First-principles data

Within MS-PBEl, CoNi3 (R-3m) (+0.8% biaxial strain in the (0001) plane) is found to have a density of electronic states g(E) within roughly 0.2 eV on either side of the Fermi level of 1.004 states/eV per atom, a mean magnitude of the group velocity on the Fermi surface of 3.595 10⁵ m/s, a near-E_F spin polarization of -69.80 % and a max. atomic spin moment m_s of 1.810 μB. Experimentally, unstrained CoNi3 (Fm-3m) has an ordered moment of 1.9 μB (for Co, neutron diffraction).
PtNi (R3̄m) (+0.5% (112̄0) biaxial strain) was studied in optB86b-vdW, where its density of electronic states g(E) within roughly 0.2 eV on either side of the Fermi level equals 1.512 states/eV per atom, its mean magnitude of the group velocity on the Fermi surface equals 3.228 10⁵ m/s, its near-E_F spin polarization equals -64.50 % and its max. atomic spin moment m_s equals 0.756 μB. As measured, unstrained Ni0.5Pt0.5 (alloy, Fm-3m) has an ordered moment of 0.28 μB (for Ni, magnetic diffuse neutron scattering).
Within vdW-DF3-opt1, LaScGa2 (Fm-3m) is found to have a density of electronic states g(E) within roughly 0.2 eV on either side of the Fermi level of 0.529 states/eV per atom and a mean magnitude of the group velocity on the Fermi surface of 4.310 10⁵ m/s.
Within r2SCAN, SrTi₂Pt₂ (I4/mmm) is found to have a density of electronic states g(E) within roughly 0.2 eV on either side of the Fermi level of 0.639 states/eV per atom, a direction-averaged Drude plasma frequency of 3.333 eV, an intraband plasma frequency ω_p (E ∥ ab) of 3.594 eV, an intraband plasma frequency ω_p (E ∥ c) of 2.737 eV, a directionally averaged resistivity–mean free path product of 17.12 10⁻¹⁶ Ω m² and an ab-plane ρ × λ of 15.31 10⁻¹⁶ Ω m².
Within AM05, Y₂AgGa (P4/mmm) is found to have a density of electronic states g(E) within roughly 0.2 eV on either side of the Fermi level of 0.711 states/eV per atom and a mean magnitude of the group velocity on the Fermi surface of 3.469 10⁵ m/s.
Within mBEEF, LaCo₂PbSi (I4mm) is found to have a density of electronic states g(E) within roughly 0.2 eV on either side of the Fermi level of 0.511 states/eV per atom.
Within WC, AuRhCuZn (F4̄3m) is found to have a density of electronic states g(E) within roughly 0.2 eV on either side of the Fermi level of 0.217 states/eV per atom and a mean magnitude of the group velocity on the Fermi surface of 8.097 10⁵ m/s.
Within LDA, Mg₃SnS₄ (P4/mmm) is found to have a density of electronic states g(E) within roughly 0.2 eV on either side of the Fermi level of 0.026 states/eV per atom.
CaScZnGa (F-43m) was studied in HSE06, where its density of electronic states g(E) within roughly 0.2 eV on either side of the Fermi level equals 0.399 states/eV per atom and its mean magnitude of the group velocity on the Fermi surface equals 5.545 10⁵ m/s.
C54 titanium digermanide (Fddd) (-1% (100) biaxial strain) was studied in LDA, where its density of electronic states g(E) within roughly 0.2 eV on either side of the Fermi level equals 0.335 states/eV per atom, its strain-induced change in total energy equals 3.222 meV/atom and its mean in-plane stress (negative in compression) equals -3.427 GPa.
Within HSEsol, Pt₅InP (P4/mmm) is found to have a density of electronic states g(E) within roughly 0.2 eV on either side of the Fermi level of 0.123 states/eV per atom.
Within PBEsol, ScZrW₄ (F4̄3m) (-2.25% (111) biaxial strain) is found to have a density of electronic states g(E) within roughly 0.2 eV on either side of the Fermi level of 0.652 states/eV per atom, a strain-induced change in total energy of 21.50 meV/atom and a mean in-plane stress (negative in compression) of -8.716 GPa.